According to WC, a neutral Ti vacancy defect (next to 6 N) in Ti2NbCN2 (P3m1) (24-atom cell, from the pure elements) (remark: doubtful: it includes the strain energy of another functional's geometry) has a formation energy of 4.0 eV.
At the DFT-PBE level, the (010) surface of Mo4Ag (Fmmm) (8.8 Å film) shows a density of states within about 0.2 eV of the Fermi level of 0.895 states/eV per atom.
At the SevenNet-0 (machine-learned potential) level, the wurtzite GaP (11-20) surface (5.7 Å film) shows a surface energy of 0.7 J/m². As measured, GaP (F-43m) has a surface energy of 2 J/m² (single crystal, (111) face, indentation bend fracture).
At the DFT-PBE level, the ScMnAu4 (010) surface (C2/m) (5.4 Å film) shows a surface energy of 1.4 J/m².
According to DFT-PBEsol, Sc3AlN4 (Pm-3m) has a bulk modulus of 218 GPa.
According to DFT (LDA), Mg6P2SbAs (C2/m) has a density of states within about 0.4 eV of the Fermi level of 0.125 states/eV per atom.
According to WC, a (001) film of Te (about 10 Å thick, with S for the outermost Te) (remark: doubtful) has a density of states within about 0.2 eV of the Fermi level of 1.009 states/eV per atom.
At the DFT-PBEsol level, Co2NiSn2S2 (C2/m) shows a mean distance from Ni to its 2 nearest neighbours of 2.152 Å and a mean distance from Co to its 2 nearest neighbours of 2.143 Å.
According to DFT-HSE06, the MgSiP2 (010) surface (Pna21) (8.1 Å film) has a calculated band gap of 2.3 eV. As measured, bulk MgSiP2 (chalcopyrite, I-42d) has a band gap of 2.34 eV (UV-vis-NIR transmittance).
According to PBE+D3(BJ), a nanosheet of Hf2ZrSe6 (C2/m) (2 layers) has a calculated band gap of 0.3 eV.
At the DFT-PBEsol level, the Mg (0001) surface (R-3m) (20.8 Å film) shows a surface energy of 0.6 J/m². Experiment gives Mg (P63/mmc) a mean surface energy of 0.79 J/m².
At the DFT-PBEsol level, Y2In2AlGa3O12 (R3) shows a volume of 11 Å³ per atom.
At the rev-vdW-DF2 level, a Se dopant on a S site in WMoS2Te2 (P-6m2) (1 in 8) shows a lattice constant a of 3.353 Å, a lattice constant c of 13.24 Å, a mean distance from the doped site to its 3 nearest neighbours of 2.575 Å and a change in volume per atom of 0.925 %.
According to DFT-PBE, Ca2HfZrS6 (R3) has a volume of 24 Å³ per atom.
At the PET-MAD-S 1.6+D3(BJ) (machine-learned potential) level, a sheet of ZnAl2P2I2 (Fmm2) (2 layers) shows a cleavage energy of 0.3 J/m².
At the DFT-PBE level, the (11-20) facet of stumpflite (PtSb) (10.6 Å film) shows a work function of 4.6 eV.
At the DFT (LDA) level, a Te dopant on an As site in Al2SbAs (P-4m2) (1 in 8) shows a substitution energy of 0.9 eV.
According to DFT-PBEsol, the SnSi3 (010) surface (Fmm2) (14.4 Å film, hydrogen-capped) has a calculated band gap of 0.4 eV.
According to DFT-PBEsol, Pb4SnSe5 (I4/mmm) has an elastic constant C44 of 17.17 GPa, a Poisson's ratio (Hill average) of 0.263, a longitudinal speed of sound in a polycrystal of 3.435 km/s, a transverse speed of sound in a polycrystal of 1.947 km/s and an elastic Debye temperature of 212.3 K.
According to DFT-r2SCAN, the Mg4ZnS5 (100) surface (C2/m) (5.3 Å film) has an electron affinity of 3.4 eV.
According to DFT (LDA), Ag6Cr2O8BrCl (P4mm) has a formation energy of -1.1 eV per atom.
At the DFT-r2SCAN level, the (11-20) surface of CoRu (R-3m) (7.7 Å film) (remark: doubtful) shows a work function of 4.4 eV.
At the PBE+D3(BJ) level, a Bi dopant on a Se site in HfSSe (P3m1) (11.1% Bi) shows a lattice constant a of 3.642 Å, a lattice constant c of 6.035 Å, a mean distance from the doped site to its 3 nearest neighbours of 3.025 Å and a change in volume per atom of 1.083 %.
At the DFT-r2SCAN level, the zincblende ZnS (110) surface (F-43m) (7.6 Å film) shows an electron affinity of 3.3 eV. As measured, it has an electron affinity of 3.8 eV ((110) face, photoemission ionisation energy minus band gap).
According to DFT-PBE, the ZrMoN2 (11-20) surface (P-6m2) (7.3 Å film) has a density of states within about 0.2 eV of the Fermi level of 0.612 states/eV per atom.
At the optB88-vdW level, the TeSe (110) surface (P4/mmm) (8.6 Å film) shows a surface energy of 0.3 J/m².
At the rVV10 level, PtMo3Te4Se4 (Pm) shows a volume of 24 Å³ per atom.
According to DFT-PBE, AlInGa2O6 (R3) has a volume of 11 Å³ per atom.
At the DFT-PBEsol level, Hf4AgZnAl6 (C2/m) shows a volume of 17 Å³ per atom.
According to DFT-PBEsol, the TiIrSi2 (010) surface (P21/m) (4.0 Å film) has a density of states within about 0.2 eV of the Fermi level of 0.563 states/eV per atom.
According to DFT-r2SCAN, a Pd dopant on a Ru site in RuPt (R-3m) (under +1% of biaxial strain in the (0001) plane ({111} on the underlying cubic axes), 1 in 16) (remark: doubtful: it includes the strain energy of another functional's geometry) has a substitution energy of -0.2 eV.
According to HSE06@PBE, MgZnO2 (R-3m) has a calculated smallest direct gap of 4.561 eV. As measured, MgZnO2 (alloy, P63mc) has a band gap of 4.5 eV (film).